Computed values

tetragonal yttrium oxytelluride (Y2O2Te) (No. 139), biaxially strained by +1.6% in the (110) plane, cell otherwise fixed by MN15-L → calculated bandgap energy 1.21 eV
rhombohedral Mg2Hg5S7 (No. 160) by r2SCAN+rVV10+SOC → directionally averaged hole effective mass (harmonic mean) 0.314 mₑ
tetragonal LaScGa2 (No. 123), +1% [001] uniaxial strain by mBEEF → mean density of states in a window of roughly ±0.2 eV centred on EF 0.588 states/eV per atom, average Fermi velocity 3.978 10⁵ m/s, strain-induced change in total energy 1.462 meV/atom, uniaxial normal stress (compression negative) 1.674 GPa
tetragonal LuNiSiN (No. 129) by DFT (r2SCAN) (remark: without LO-TO splitting) → highest-frequency Γ mode without LO–TO splitting 857 cm^-1
tetragonal LuSi2NbO8 (No. 119) by DFT-PBEsol → elastic stiffness constant C13 138.4 GPa, elastic stiffness constant C33 473.6 GPa, elastic stiffness constant C44 95.43 GPa, Poisson's ratio (Voigt–Reuss–Hill average) 0.299, longitudinal acoustic velocity (polycrystalline average) 7.759 km/s, speed of sound (shear waves, polycrystal) 4.157 km/s
half-Heusler TiPtGe (No. 216) by DFT (r2SCAN) → VRH shear modulus G 67.52 GPa, VRH Young's modulus 178.6 GPa, elastic stiffness constant C11 227.7 GPa, elastic stiffness constant C12 138.1 GPa, elastic stiffness constant C44 88.88 GPa, Poisson's ratio (Voigt–Reuss–Hill average) 0.323
trigonal Ti2PtAl3 (No. 156) by SevenNet-0 (machine-learned potential) → V/N 16.5 Å³/atom
triclinic manganese orthovanadate (Mn3V2O8) (No. 2), lattice fixed to that of Zn3V2O8 by r2SCAN+rVV10 → largest atomic spin magnetic moment 4.135 μ_B [experimental value: unstrained Mn3V2O8 (Cmce): ordered moment = 3.9 μB (for Mn, 3.04 K, neutron powder diffraction)]
tetragonal Ti2CuIn (No. 123), lattice fixed to that of Ti2PdIn by DFT-PBEsol (remark: doubtful) → largest atomic spin magnetic moment 0.228 μ_B
monoclinic Pt2P3N (No. 4), [010] axis strained by -4.5%, remaining dimensions unchanged by DFT (r2SCAN) → average nearest-neighbour interatomic distance 2.009 angstrom, shortest Pt–neighbor distance in the first coordination shell 2.236 angstrom, longest Pt bond length in the first coordination shell 2.400 angstrom
CdAg2VS4 (I-4) by DFT-PBEsol → net magnetic moment μ 0.12 μ_B/atom
BeO (P63/m) by DD-r2SCANH → calculated bandgap energy 10.25 eV [experimental value: BeO (P63mc): band gap = 10.6 eV]
Li2LaAlO4 (I-42m) by DFT (r2SCAN) → min. optical phonon freq. at Γ (imag. as negative) 179.1 cm^-1, mean electronic dielectric constant ε∞ 3.538, long-wavelength index of refraction (isotropic average) 1.881, Δn (ne − no) 0.037
orthorhombic Hf2V2C3N (No. 47) by MS-PBEl → formation energy from the elements -0.74 eV atom⁻¹
CsKTe (F-43m) by hybrid DFT (HSE06) → density ρ 3.096 g/cm³, average nearest-neighbour interatomic distance 3.737 angstrom, length of lattice vector a 8.631 angstrom, mean bond length between the Te site and its 8 nearest neighbours 3.737 angstrom
tetragonal Ta2CO (No. 123) by TPSS (remark: doubtful: it includes the strain energy of another functional's geometry) → alloy formation enthalpy from the Fm-3m parent compounds TaC and TaO -42.73 meV/atom
Pt2NiCuAl2 (R3m), +6.75% shear strain between [1-100] and [11-20] by PET-OMat-S (machine-learned potential) → min. optical phonon freq. at Γ (imag. as negative) 55.58 cm^-1
trigonal In3Sb2 (No. 164) by hybrid DFT (HSE06) (remark: doubtful: it includes the strain energy of another functional's geometry) → formation energy from the elements -0.03 eV atom⁻¹
tetragonal CaNiCuSi2 (No. 119) by DFT (r2SCAN) (remark: without LO-TO splitting) → highest-frequency Γ mode without LO–TO splitting 361 cm^-1
In3RhGa2 (Immm), on the lattice of Mg3RhGa2 by MACE-MPA-0 (machine-learned potential) (remark: doubtful: it relaxed to a cell whose proportions differ from the given one's by over 8%; without LO-TO splitting) → highest-frequency Γ mode without LO–TO splitting 231 cm^-1
B20 PtAl, +3.6% [111] uniaxial strain by MEAM (force field) (remark: without LO-TO splitting) → highest-frequency Γ mode without LO–TO splitting 446 cm^-1
tetragonal MoRu3Al2 (No. 123) by hybrid DFT (HSE06) → B0 246 GPa
tetragonal ordered Mg0.4Zn0.6S (No. 119) by hybrid DFT (HSE06) → calculated lowest direct band-gap energy E_dir 3.712 eV
tetragonal MnNi5 (No. 123) by MACE-MPA-0 (machine-learned potential) (remark: not the ground state) → VRH shear modulus G 87.22 GPa, VRH Young's modulus 223.2 GPa, elastic stiffness constant C11 308.3 GPa, elastic stiffness constant C12 44.25 GPa, elastic stiffness constant C13 138.3 GPa, elastic stiffness constant C33 268.3 GPa
ilmenite-type nickel(II) titanate by DFT (r2SCAN) (remark: not the ground state) → V/N 10.0 Å³/atom [experimental value: volume = 10.08 Å³/atom (diffraction)]
rhombohedral LaZnPO (No. 166), -3% [11-20] uniaxial strain by HSE03 → calculated bandgap energy 1.68 eV [experimental value: unstrained LaZnPO (phase not stated): optical gap = 1.7 eV (direct allowed; weak absorption tail below 3 eV, assigned with bulk data and calculations, optical absorption)]
tetragonal TiNiSi4 (No. 123), biaxial ε∥ = -1.6%, (100) plane by SCAN+rVV10 → V/N 14.1 Å³/atom
Pt2Te (P63/mmc) by hybrid DFT (HSE06) → mean density of states in a window of roughly ±0.2 eV centred on EF 0.402 states/eV per atom
orthorhombic In2GaBSb4 (No. 25) by r2SCAN+SOC → formation energy from the elements 0.04 eV atom⁻¹
tetragonal LaAlSi (No. 109) by DFT-PBEsol → elastic stiffness constant C44 68.19 GPa, Poisson's ratio (Voigt–Reuss–Hill average) 0.219, longitudinal acoustic velocity (polycrystalline average) 5.825 km/s, speed of sound (shear waves, polycrystal) 3.495 km/s, Debye characteristic temperature from elastic data 409.5 K
rhombohedral Ga4AlP3As2 (No. 160), biaxial ε∥ = -3%, (10-10) plane by DFT-PBEsol → calculated bandgap energy 0.85 eV
Al2Co3RhNi2 (Fmmm) by DFT-PBEsol → net magnetic moment μ 0.63 μ_B/atom